First-principles data

1. cubic perovskite ZrBaO3: WC volume per atom 15 A^3/atom [experimental value: volume = 14.73 Å³/atom (diffraction)]
2. Sn2W2SSe7 [#156]: rev-vdW-DF2 volume per atom 22 A^3/atom
3. Mo2WN3 [#164]: DFT-PBEsol volume per atom 10 A^3/atom
4. RuCoNa2O4 [#12], +0.8% (100) biaxial strain: DFT-PBE volume per atom 11 A^3/atom
5. Ti7Hf2 [#38]: DFT (LDA) volume per atom 17 A^3/atom
6. Nb3TaAsP3 [#25], +0.75% [100] uniaxial strain: MACE-MPA-0 (machine-learned potential) volume per atom 16 A^3/atom
7. Ru7B3 [P63mc], -2% biaxial strain in the (10-10) plane: DFT-r2SCAN volume per atom 11 A^3/atom [experimental value: unstrained Ru7B3 (P63mc): volume = 11.37 Å³/atom (diffraction)]
8. TaV4Mo [F-43m]: DFT-PBEsol volume per atom 14 A^3/atom
9. In2Sc5N7 [#71], -0.8% [100] uniaxial strain: DFT-PBEsol volume per atom 12 A^3/atom
10. Ta5Fe2Co3C5 [Pmmn]: DFT-PBE volume per atom 10 A^3/atom
11. NaBS2 [#14], +0.75% (001) biaxial strain: DFT-PBEsol volume per atom 25 A^3/atom [experimental value: unstrained NaBS2 (R-3c): volume = 20.65 Å³/atom (diffraction)]
12. Si3P4 [#176], 1.5 GPa: PBE+D3 volume per atom 21 A^3/atom
13. Ta2ZrHf3N6 [#5], +2.4% [001] uniaxial strain: DFT-PBE volume per atom 12 A^3/atom
14. W4Ta [#166]: DFT-PBEsol volume per atom 16 A^3/atom
15. Sn4SSe3 [Pm]: vdW-DF2 volume per atom 33 A^3/atom
16. Al2YScN4 [#123]: AM05 volume per atom 11 A^3/atom